Computed values

Crystal & Space group & Case & Method & Remark & Mean atomic volume [Å³/atom] & measured \\
\hline
SnVSSe$_3$ & #8 & - & HSE06+D3(BJ) & - & 21.6 & - \\
TiSrBr$_6$ & #166 & - & DFT-PBEsol & - & 41.0 & - \\
CaC$_2$-II & - & - & DFT-PBEsol & - & 15.5 & CaC2 (P-1): volume 16.32 Å³/atom (diffraction) \\
ordered AlAs$_{0.625}$Sb$_{0.375}$ & #160 & - & DFT (r2SCAN) & - & 25.3 & - \\
V5Cr & Cmmm & - & HSE12s & doubtful: it relaxed to a cell whose proportions differ from the given one's by over 8% & 12.6 & - \\
Au$_2$MgSc & #123 & - & DFT (r2SCAN) & - & 18.5 & - \\
ordered WRu$_3$Al$_{1.5}$Ga$_{0.5}$ & #107 & - & DFT (r2SCAN) & - & 13.8 & - \\
Cu$_2$LiSbS$_4$ & #82 & - & SOGGA11 & - & 19.8 & - \\
beta-NaS & - & - & LAK & - & 21.6 & NaS (R-3m): volume 26.23 Å³/atom (diffraction) \\
ZrHfN2 & P-6m2 & - & DFT-PBEsol & - & 11.6 & - \\
ordered MoSi$_{0.5}$Ge$_{0.5}$ & #38 & - & DFT-PBEsol & - & 14.5 & - \\
hcp Lu & - & +3% biaxial strain in the (11-20) plane & hybrid DFT (HSE06) & - & 31.8 & unstrained Lu (P63/mmc): volume 29.69 Å³/atom (diffraction) \\
ordered Hf$_{0.5}$Zr$_{0.5}$Cu & #99 & - & rev-vdW-DF2 & - & 17.2 & - \\
Pd$_2$Ta & #71 & -1.5% biaxial strain in the (100) plane & DFT-PBEsol & - & 15.1 & unstrained Pd2Ta (Immm): volume 15.36 Å³/atom (diffraction) \\
Sr2CrNbO6 & C2/m & +3% uniaxial strain along [010] & DFT (r2SCAN) & not the ground state & 12.4 & - \\
Al$_3$Ga$_2$CuY$_3$ & #189 & - & BLYP & - & 20.9 & - \\
V$_3$C$_2$Si & #194 & - & DFT-PBEsol & - & 10.3 & - \\
Co2RhNi3Cd6 & Immm & - & DFT-PBEsol & - & 14.6 & - \\
SnPb$_3$SeTe$_3$ & #123 & - & GFN1-xTB (tight binding) & - & 27.9 & - \\
W2SSe3 & P3m1 & - & vdW-DF2 & - & 22.6 & - \\
Al$_2$MgSe$_4$ spinel & - & - & optB86b-vdW & - & 22.4 & - \\
MgGa2S4 & P-42m & - & PET-OMat-S (machine-learned potential) & - & 22.5 & MgGa2S4 (C2/c): volume 20.81 Å³/atom (diffraction) \\
Sn$_3$Pb$_3$Se$_2$Te$_4$ & #12 & +1.5% biaxial strain in the (010) plane & DFT (r2SCAN) & - & 32.7 & - \\
MgSnN2 & I-42d & +1% uniaxial strain along [100] & DFT-PBEsol & - & 14.0 & - \\